Computed values

GGA-PBE run on hexagonal hafnium diboride (remark: without LO-TO splitting) finished: highest optical phonon frequency at Γ = 806 cm⁻¹
GGA-PBEsol run on half-Heusler LiInGe (space group F-43m) (remark: without LO-TO splitting) finished: highest optical phonon frequency at Γ = 258 cm⁻¹
GGA-PBEsol run on half-Heusler YNiSb, at a pressure of 3 GPa (remark: without LO-TO splitting) finished: highest optical phonon frequency at Γ = 213 cm⁻¹
GGA-PBEsol run on HfNbC2 (space group P-6m2) (remark: without LO-TO splitting) finished: highest optical phonon frequency at Γ = 676 cm⁻¹
GGA-PBEsol run on NaI (sodium iodide) (space group Fm-3m) (remark: without LO-TO splitting) finished: highest optical phonon frequency at Γ = 121 cm⁻¹ [experiment: NaI (Fm-3m): highest zone-centre phonon 115 cm⁻¹ (film, far-infrared transmission)]
PET-OMAD-S (machine-learned potential) run on HfTaN2 (space group P-6m2) (remark: without LO-TO splitting) finished: highest optical phonon frequency at Γ = 649 cm⁻¹
r²SCAN run on TaRhCo2 (space group P4/mmm) (remark: without LO-TO splitting) finished: highest optical phonon frequency at Γ = 265 cm⁻¹
PET-OMAD-S (machine-learned potential) run on InAl2PAs2 (space group I-4m2) (remark: without LO-TO splitting) finished: highest optical phonon frequency at Γ = 396 cm⁻¹
GGA-PBEsol run on Na2O (space group Fm-3m) (remark: doubtful; without LO-TO splitting) finished: highest optical phonon frequency at Γ = 282 cm⁻¹
revPBE run on Ca2N (space group R-3m), +0.75% biaxial strain in the (0001) plane (remark: without LO-TO splitting) finished: highest optical phonon frequency at Γ = 387 cm⁻¹
GGA-PBEsol run on ordered Ga0.5Al0.5N (space group R3m) (remark: without LO-TO splitting) finished: highest optical phonon frequency at Γ = 778 cm⁻¹
PBE+D3(BJ) run on fluorite-type strontium dichloride (space group Fm-3m), (001) plane strained biaxially by +3% (remark: without LO-TO splitting) finished: highest optical phonon frequency at Γ = 188 cm⁻¹
GGA-PBEsol run on Heusler LiAg2Sn (space group Fm-3m) (remark: without LO-TO splitting) finished: highest optical phonon frequency at Γ = 288 cm⁻¹
GGA-PBE run on alpha-germanium(II) telluride, (0001)-plane biaxial strain: -3%, cell clamped out of plane (remark: without LO-TO splitting) finished: highest optical phonon frequency at Γ = 140 cm⁻¹ [experiment: unstrained GeTe (rhombohedral, R3m): highest zone-centre phonon 122 cm⁻¹ (A1 mode, Raman)]
r²SCAN run on rock-salt HfC (space group Fm-3m) (remark: without LO-TO splitting) finished: highest optical phonon frequency at Γ = 420 cm⁻¹
PET-MAD-S 1.6 (machine-learned potential) run on TaWN (space group P3m1), constrained to the TaWC lattice (remark: without LO-TO splitting) finished: highest optical phonon frequency at Γ = 512 cm⁻¹
r²SCAN run on ordered Hf0.5Zr0.25Ti0.25N (space group I-4m2) (remark: without LO-TO splitting) finished: highest optical phonon frequency at Γ = 550 cm⁻¹
GGA-PBEsol run on AlB2-type niobium diboride (remark: without LO-TO splitting) finished: highest optical phonon frequency at Γ = 810 cm⁻¹
GGA-PBEsol run on TiNbB (space group P3m1) (remark: without LO-TO splitting) finished: highest optical phonon frequency at Γ = 588 cm⁻¹
GGA-PBEsol run on CdZnSe2 (space group P3m1) (remark: without LO-TO splitting) finished: highest optical phonon frequency at Γ = 209 cm⁻¹
GGA-PBE run on WSi2Ru (space group Fm-3m) (remark: without LO-TO splitting) finished: highest optical phonon frequency at Γ = 308 cm⁻¹
PET-OMat-S (machine-learned potential) run on MgGeN2 (space group R-3m) (remark: without LO-TO splitting) finished: highest optical phonon frequency at Γ = 670 cm⁻¹
r²SCAN run on antifluorite Mg2Sn (space group Fm-3m), +3% biaxial strain in the (001) plane, other dimensions held (remark: without LO-TO splitting) finished: highest optical phonon frequency at Γ = 218 cm⁻¹ [experiment: unstrained Mg2Sn (antifluorite, Fm-3m): highest zone-centre phonon 221 cm⁻¹ (ceramic, 300 K, Raman spectroscopy)]
GGA-PBEsol run on LiAlSi (space group F-43m) (remark: without LO-TO splitting) finished: highest optical phonon frequency at Γ = 372 cm⁻¹